RbLiCdTe2 (#119) by r²SCAN+rVV10 -> volume 31.7 Å³/atom
Li4FeRuO6 (#5) by r²SCAN+U -> volume 8.9 Å³/atom
Ti2Pd3Cu3 (#155) by r²SCAN -> volume 13.9 Å³/atom
CsSr2GaO4 (#63) by r²SCAN -> volume 17.9 Å³/atom
CsCaPmCl6 (#163) by r²SCAN+rVV10 -> volume 35.7 Å³/atom
C8H8Cl2CuNO2 (#2) by r²SCAN+rVV10 -> volume 10.8 Å³/atom; vs experiment: volume 11.24 Å³/atom (296 K, diffraction)
KBe2B2O4(BO3) (Pmn21) by r²SCAN -> volume 11.2 Å³/atom; vs experiment: volume 11.23 Å³/atom (293 K, diffraction)
Rb2K2Hg2O (#12) by r²SCAN -> volume 35.6 Å³/atom
Rh4SnAs3 (#6) by r²SCAN -> volume 16.3 Å³/atom
Ti3GaN (Pm-3m) by r²SCAN -> volume 13.7 Å³/atom
Tl2CaCdCl6 (#99) by r²SCAN+rVV10 -> volume 28.8 Å³/atom
CsZnIn2Cl5 (#140) by r²SCAN+rVV10 -> volume 28.6 Å³/atom
Ag2F3 (#99) by r²SCAN -> volume 16.2 Å³/atom
Ba6Ag2P (P21/c) by r²SCAN -> volume 47.8 Å³/atom
Ba2TiVO6 (I4/mmm) by r²SCAN+U -> volume 12.6 Å³/atom
PdCu4Zn15 (#123) by r²SCAN -> volume 13.2 Å³/atom